- FeScGeSe5 (space group P-1): r2SCAN+rVV10 volume 26 Å³ per atom
- MoBeB (space group P63/mmc): anisotropic Eliashberg theory in r2SCAN T_c (anisotropic Eliashberg, r2SCAN) 0.3 K
- CoGeS4 (space group P1): r2SCAN+rVV10 (remark: the magnetic order is undecided) highest magnetic moment on any atom 2.02 μB, μ_0M 0.06 T, Fermi-level spin polarization magnitude 100 %, min(E_non-FM) − E_FM -1 meV per magnetic atom
- CaFe2O4-type strontium yttrium oxide: r2SCAN meta-GGA bulk modulus B_0 121 GPa
- TaAs3 (space group C2/m): r2SCAN meta-GGA crystallographic density D_x 8.97 g cm⁻³, formation energy with respect to competing phases 178 meV/atom, cohesive energy (E_coh) 4.37 eV per atom, density of states at the Fermi energy 0.36 per eV per atom
- HfTiMn₃Si (space group P6₃mc): r2SCAN meta-GGA formation energy from the elements -0.4 eV per atom
- PO (space group P-1): HSE06 hybrid DFT calculated direct band gap 1.81 eV
- CoHfSnO₆ (space group P2₁2₁2): r2SCAN+U+rVV10 highest magnetic moment on any atom 0.90 μB, μ_0M 0.00 T
- ScF3 (space group Pnma): HSE06 hybrid DFT calculated E_gap 8.3 eV
- Cu₃ScTi₃O₉(10-10) surface (space group P3): r2SCAN meta-GGA surface formation energy 0.9 J m-2
- YMo3(BO3)4 (space group R32): r2SCAN+U bulk modulus B_0 174 GPa
- PO₂ (space group Pmn2₁): r2SCAN+rVV10 formation energy from the elements -1.9 eV per atom
- Ni₂Pd₂Au (space group P4/mmm): r2SCAN meta-GGA (remark: the magnetic order is undecided) highest magnetic moment on any atom 1.10 μB, μ_0M 0.35 T, Fermi-level spin polarization magnitude 60 %, min(E_non-FM) − E_FM 1 meV per magnetic atom
- Na₂SnOsO₆ (space group R3): r2SCAN meta-GGA (remark: the magnetic order is undecided) magnetization M 0.0 μB/atom
- magnesium dimolybdate (MgMo₂O₇) (space group Pa-3): r2SCAN meta-GGA magnetization M 0.0 μB/atom
- TiRuO₄ (space group P2/c): r2SCAN meta-GGA highest magnetic moment on any atom 1.12 μB, μ_0M 0.00 T, min(E_non-FM) − E_FM -35.6 meV per magnetic atom
- SrBi₅O₉ (space group P1): r2SCAN+rVV10 (remark: the magnetic order is undecided) highest magnetic moment on any atom 0.33 μB, μ_0M 0.00 T, min(E_non-FM) − E_FM -1 meV per magnetic atom
- RuPS (space group P2₁/c), NM calculation: r2SCAN+rVV10 calculated E_gap 1.4 eV
- Sr2FeWO6 (space group P21/c): r2SCAN+U magnetization M 0.0 μB/atom
- Rh₂GeS₅ (space group P2/m): r2SCAN+rVV10 volume 18 Å³ per atom
- cuprous ferrite (CuFeO₂) (space group P4₂/mmc): r2SCAN+U highest magnetic moment on any atom 3.71 μB, μ_0M 0.00 T, min(E_non-FM) − E_FM -237 meV per magnetic atom; vs expt.: CuFeO2 (delafosite, R-3m): ordered moment 4.4 μB (for Fe); CuFeO2 (delafossite, rhombohedral, R-3m): saturation moment per atom 1.25 μB (powder, in a saturating field, 8 K, pulsed-field magnetization)
- YMo2N3 (space group P4/mmm): r2SCAN meta-GGA volume 12 Å³ per atom
- Mg₃Co₂H₁₂ (space group P-4m2): the RPA on the volume (on r2SCAN's orbitals) volume in the random-phase approximation 7.32 Å³ per atom
- TiVO3 (space group R-3): r2SCAN+U crystallographic density D_x 4.65 g cm⁻³, formation energy with respect to competing phases -29 meV/atom